## Y2NiGa [P4/mmm]
HSE06 results
calculated band gap: 0.00 eV

## Ga4AlP3As2 [R3m], -1.5% biaxial strain in the (10-10) plane
AM05 results
calculated band gap: 1.16 eV

## GeTe2 [P21/c], on the lattice of SiTe2
mBEEF results
calculated band gap: 0.25 eV
measured: GeTe2 (phase not stated): optical gap 0.7 eV (film, crystallised by annealing at 200 C, 100 nm thick, Tauc plot)

## MnS2 [R-3m]
v2-sregTM results
remark: doubtful: the gap is so narrow that the bands may be crossed or inverted
calculated band gap: 0.11 eV
measured: MnS2 (Pa-3): band gap 2.0 eV (approximate value quoted from Zhou et al.)

## Ga3Al4As7 [I-4m2]
LDA results
calculated band gap: 1.04 eV

## KCl2 [I4/mmm], same cell size and shape as RbCl2
PBEsol results
calculated band gap: 2.85 eV

## SnCd3Se2Te2 [R3m], same cell size and shape as SnGe3Se2Te2
HISS results
calculated band gap: 0.00 eV

## face-centered cubic Pt, -0.5% (110) biaxial strain
HSE06 results
calculated band gap: 0.00 eV
measured: unstrained Pt (Fm-3m): band gap 0 eV (a metal, no gap)

## BaCu2Al [R-3m]
vdW-DF2 results
calculated band gap: 0.00 eV

## BaGe2 [I4_1/amd], same cell size and shape as BaSi2
HSE06 results
calculated band gap: 0.00 eV
measured: unstrained BaGe2 (orthorhombic, Pnma): band gap 1.0 eV

## AgIrCuAl3 [P2/m], same cell size and shape as RuIrCuAl3
HSE06 results
calculated band gap: 0.00 eV

## AgAuTe2 [C2/m]
HSE06 results
calculated band gap: 0.00 eV